DFT results

formula, symmetry, case, theory, V/N [Å^3/atom], experiment
Pb5Se4Te, R-3m, -2% biaxial strain in the (0001) plane, HISS+SOC, 29.3, -
Al7Ir, Cmmm, -, LDA, 14.8, -
K2Na2SeTe, P4mm, -, HSE06, 32.1, -
AlInNi, F-43m, -, LDA, 16.5, -
AlMoN2Ti2, Imm2, at 8 GPa, PET-MAD-S 1.6 (machine-learned potential), 11.5, -
GaS, Pnnm, -, LDA, 19.1, GaS (P63/mmc): volume 21.57 Å³/atom (diffraction)
BaLaPd2, P4/mmm, -, r2SCAN+SOC, 27.0, -
zinc-blende GaN, F-43m, -1.2% biaxial strain in the (110) plane, r2SCAN, 11.2, unstrained GaN (P63mc): volume 11.52 Å³/atom (diffraction)
Co2Sn2Sr, I4/mmm, -, PBEsol, 20.4, -
Nb8TeSe3, I4mm, -, r2SCAN+D3(BJ)-ATM, 19.9, -
BaCo2N2Pd2Sr3, Fmmm, +0.5% biaxial strain in the (010) plane, HSE06, 21.1, -
HfIn3Li2, P4/mmm, -, HISS, 19.4, -
GaIn2Se2Te, P3m1, -1.6% uniaxial strain along [11-20], rVV10, 30.7, -
AlGaN2, P3m1, -, r2SCAN, 10.9, -
Cs2SnCl4Br2, I4/mmm, -, PBEsol, 32.3, -
Hg3MgS2Te2, Amm2, -, PBEsol+D3(BJ), 28.3, -
Pd5Ti3, P4/mmm, +0.8% biaxial strain in the (110) plane, HSE06, 15.4, -
HfPdRhZn, I-4m2, -, SCAN, 15.1, -
Al4AsN3, P3m1, -, PET-OMAD-S (machine-learned potential), 13.0, -
CoFeGe2Sc, I-4m2, -, LDA, 14.1, -
Mo2Nb2RhTa, I4mm, -, PET-OMAD-S (machine-learned potential), 16.1, -
Ag2BaCd4SrZn2, Amm2, -, SOGGA, 23.6, -
SnTi2, P63/mmc, +1.5% biaxial strain in the (0001) plane, HSE12, 18.3, unstrained SnTi2 (P63/mmc): volume 17.81 Å³/atom (diffraction)
Al3RhRu3Ta, Amm2, -, BLYP, 14.7, -